Simulation summary

Formula & Space group & Case & Functional & Remark & Result & measured \\
\hline
fluorite calcium fluoride & - & - & r2SCAN & - & cell volume per atom 13.4 Å^3/atom & volume 13.59 Å³/atom (diffraction) \\
Co7Cu & Imm2 & - & EAM (force field) & - & lowest zone-center optical phonon frequency (negative if imaginary) 92.81 1/cm & - \\
RuSn & Pm-3m & neutral Sn vacancy, 32-atom cell & HSE06 & doubtful & total magnetic moment per cell 0.500 μB; maximum atom-resolved spin moment 0.040 μB & - \\
TaRu3Ni3Al5 & P4mm, tetragonal & - & PBEsol & - & electronic DOS in a window of about ±0.4 eV centered on the Fermi energy 0.532 states/eV per atom & - \\
Ti2Pt3Zn(100) slab & C2/m, monoclinic & film 4.1 angstroms in thickness & MACE-MPA-0 (machine-learned potential) & - & surface energy σ 1.63 J/m2 & - \\
ordered Cs0.5Rb0.5Sn2Br5 & I422, tetragonal & - & vdW-DF-cx & - & E_form -1.42 eV atom⁻¹ & - \\
silver metavanadate (AgVO3) & C2/c, monoclinic & - & HSE06 & doubtful: this method may have relaxed the cell to another structure than the given one & cell parameter a 10.89 Å; b-axis length 10.63 Å; c lattice constant 5.787 Å & a = 10.437, b = 9.897, c = 5.532 Å (X-ray diffraction, on the paper's own axes) \\
Mn2Fe2PdPt5Ni6 & Fmm2 & - & SOGGA11 & - & electronic DOS in a window of about ±0.4 eV centered on the Fermi energy 0.883 states/eV per atom; spin polarization P close to the Fermi level -13.34 %; maximum atom-resolved spin moment 3.441 μB & - \\
Ca2Au3InGa4 & P-4m2, tetragonal & - & r2SCAN & - & E_form -0.57 eV atom⁻¹ & - \\
Mg2ScSbO6 & R3, rhombohedral & neutral Sb-site vacancy (V_{Sb}), periodic cell with 40 atoms & optB88-vdW & - & total magnetic moment per cell 5.001 μB; maximum atom-resolved spin moment 0.588 μB & - \\
ordered Sn0.5Si0.5C & R3m, rhombohedral & substitutional Al on the Sn site (Al_{Sn}), site fraction 1/7 & PBEsol & - & electronic DOS in a window of about ±0.4 eV centered on the Fermi energy 0.125 states/eV per atom & - \\
vanadium monoselenide (VSe) & Cmcm, orthorhombic & substitutional Mo on the vanadium site (Mo_{V}), site fraction 1/16 & HSE06 & - & calculated gap between the highest occupied and lowest unoccupied levels 1.330 eV; total magnetic moment per cell 1 μB; maximum atom-resolved spin moment 2.567 μB & - \\